According to non-SCC DFTB (tight binding), α-quartz silica (#154) (+1% uniaxial strain along [11-20]) has a strain energy of 0.241 meV per atom and a uniaxial stress σ (positive in tension) of 0.632 GPa. At the PET-OMAD-S (machine-learned potential) level, SbAlPAs (#25) shows a lowest Γ-point phonon frequency excluding acoustic modes (imaginary reported as negative) of 84.25 cm-1. At the PBEsol level, CdAg3 (#58) (+0.5% biaxial strain in the (100) plane) shows a unit-cell edge length a of 4.956 Å, a b of 9.513 Å, a c-axis length of 2.957 Å, a ρ_calc of 10.39 g cm⁻³, a ⟨dNN⟩ of 2.886 Å and a shortest Ag–X distance (X in the first shell) of 2.886 Å. According to PBE+U, VTi3In2O9 (#12) has a V/N of 14.3 Å3/atom. At the PBEsol level, VOF (vanadium(III) oxyfluoride) (#62) shows a V/N of 9.7 Å3/atom. Measurements on AlN (F-43m) find a band gap of 5.4 eV (zincblende, 0 K). According to r²SCAN, AlN (F-43m) has a calculated band gap of 3.90 eV. At the PET-OMat-S (machine-learned potential) level, RhRu11 (#38) shows a B0 of 293 GPa. According to PET-OMat-S (machine-learned potential), ordered PdNiGe0.5Si1.5 (#6) has a modulus of rigidity (Hill average) of 55.95 GPa and an aggregate Young's modulus Y (VRH) of 148.5 GPa. According to PBE0@PBE, ordered InTe0.5Se0.5 (#156) has a calculated band gap of 1.37 eV. In the lab, Cd0.25Zn0.75S (alloy, P63mc) shows a band gap of 3.2 eV (film, optical absorption). At the r²SCAN level, CdZn3S4 (P3m1) shows a calculated band gap of 2.11 eV. According to PW91, CoIr2Ru3 (#164) (+1.5% uniaxial strain along [0001]) has a N(E) within ~0.2 eV of EF of 1.067 states/eV per atom, a near-EF spin polarization of -10.01 % and a largest local spin magnetic moment μ_spin of 1.388 Bohr magnetons. According to PBEsol, AsGa2AlN4 (P-4m2) (remark: without LO-TO splitting) has an ω_max(Γ) of 674 cm-1. At the PBE level, Mn6AlSn (P-6m2) (remark: not the ground state) shows a V/N of 13.1 Å3/atom. According to r²SCAN, WHfN2 (#187) (-1% biaxial strain in the (10-10) plane) has a N(E) within ~0.2 eV of EF of 0.127 states/eV per atom, a strain energy of 4.788 meV per atom and an average in-plane normal stress (+ tensile, − compressive) of -7.084 GPa. At the PBEsol level, Al2PAs (P3m1) (-3% biaxial strain in the (11-20) plane) shows a static dielectric constant κ of 11.1. According to SevenNet-l3i5 (machine-learned potential), Cd3PAs (P-6m2) (remark: without LO-TO splitting) has an ω_max(Γ) of 268 cm-1. According to vdW-DF-cx, AgTaS3 (R3c) has a lowest Γ-point phonon frequency excluding acoustic modes (imaginary reported as negative) of 52.72 cm-1. According to PBEsol, Sc2GeSiO7 (#8) (on the lattice of In2GeSiO7) (remark: doubtful) has an orientationally averaged effective hole mass (harmonic average) of 2.916 m_e. According to r²SCAN, Pt8Mn5Fe3 (#38) (remark: not the ground state; doubtful: it includes the strain energy of another functional's geometry) has a formation energy per atom of -0.50 eV/atom. In experiments on PbS (Fm-3m), the formation enthalpy is -100 kJ/mol (298 K). At the MACE-MPA-0 (machine-learned potential) level, galena (lead sulfide) (#225) (remark: doubtful: it includes the strain energy of another functional's geometry) shows a formation energy per atom of -0.54 eV/atom. Experiment gives PtAl2 (Fm-3m) a density of 7.963 g/cm³ (X-ray) and a = 5.91 Å (fluorite, 298 K). At the PBE level, fluorite-type platinum dialuminide (#225) shows a ρ_calc of 7.843 g cm⁻³, a ⟨dNN⟩ of 2.578 Å, a unit-cell edge length a of 5.953 Å and a mean distance between the platinum site and the 8 closest atoms of 2.578 Å. At the EAM (force field) level, TiMo6Al (Pm-3) shows a V/N of 16.4 Å3/atom. At the PBEsol level, Li3PS2Se2 (#42) (-1.5% uniaxial strain along [001]) shows an electron effective mass m* of 0.64 m_e. According to PBEsol, Li8S3O (#221) (+0.75% biaxial strain in the (001) plane) has an orientationally averaged effective hole mass (harmonic average) of 0.763 m_e, a strain energy of 0.487 meV per atom and an average in-plane normal stress (+ tensile, − compressive) of 0.841 GPa.